compound  space group  system  functional  remark  result  lab value
Au2In  P6_3/mmc  at 5 GPa  PBE  -  DOS within ~0.2 eV of E_F 0.256 states/eV per atom  -
W2AuAl5  P4/mmm  +1% biaxial strain in the (001) plane  PBEsol  doubtful  DOS within ~0.2 eV of E_F 0.208 states/eV per atom  -
HfZrN2  P4/mmm  +3% (100) biaxial strain  vdW-DF-C09  -  DOS within ~0.2 eV of E_F 0.302 states/eV per atom; average Fermi velocity 10.20 10⁵ m/s  -
D019 Ti3In  -  -  LDA  doubtful  DOS within ~0.2 eV of E_F 0.875 states/eV per atom  -
GaNbSe4  P2/m  -  PBEsol  -  DOS within ~0.2 eV of E_F 0.356 states/eV per atom  -
FePt  R-3m  -  PBEsol  -  DOS within ~0.2 eV of E_F 0.768 states/eV per atom; average Fermi velocity 4.408 10⁵ m/s; DOS spin polarization near E_F -50.40 %; largest local magnetic moment (spin contribution) 2.842 μ_B  FePt (P4/mmm): ordered moment = 2.8 μB (for Fe)
CrW2NbC4  Pmm2  -  WC  -  DOS within ~0.2 eV of E_F 0.370 states/eV per atom  -
Li2AuCuCd4  R3m  -  PBEsol  -  DOS within ~0.2 eV of E_F 0.281 states/eV per atom  -
MoSi2-type Hf2Cu  I4/mmm  -  PBEsol  -  DOS within ~0.2 eV of E_F 0.499 states/eV per atom; average Fermi velocity 4.096 10⁵ m/s; ħω_p (directional average) 3.724 eV; in-plane Drude plasma frequency 3.896 eV; unscreened plasma frequency along c 3.354 eV; product of resistivity and electron mean free path, averaged over directions 17.13 10⁻¹⁶ Ω m²  -
NiSc  Pm-3m  +3% (001) biaxial strain  r2SCAN  doubtful: the k-mesh, or the interpolation on it, may be too coarse  DOS within ~0.2 eV of E_F 0.662 states/eV per atom  -
Ru2NiSi6  Immm  keeping the Co2NiSi6 lattice  r2SCAN  -  DOS within ~0.2 eV of E_F 0.264 states/eV per atom  -
ZrWTe8  P422  +0.8% uniaxial strain along [110]  PBEsol  -  DOS within ~0.2 eV of E_F 0.285 states/eV per atom; strain-induced change in total energy 0.400 meV per atom; applied uniaxial stress (σ > 0 for tension) 0.555 GPa  -
In2AlNP2  P3m1  at 4.5 GPa  LDA  -  DOS within ~0.2 eV of E_F 0.092 states/eV per atom  -
TaVC2  P6_3mc  at 5 GPa  PBE  -  DOS within ~0.2 eV of E_F 0.608 states/eV per atom  -
TaN  P6_3/mmc  -  LDA  -  DOS within ~0.2 eV of E_F 0.259 states/eV per atom; average Fermi velocity 4.774 10⁵ m/s  -
Fe3Ni  Fm-3m  at 12 GPa  PBEsol  doubtful  DOS within ~0.2 eV of E_F 1.300 states/eV per atom  -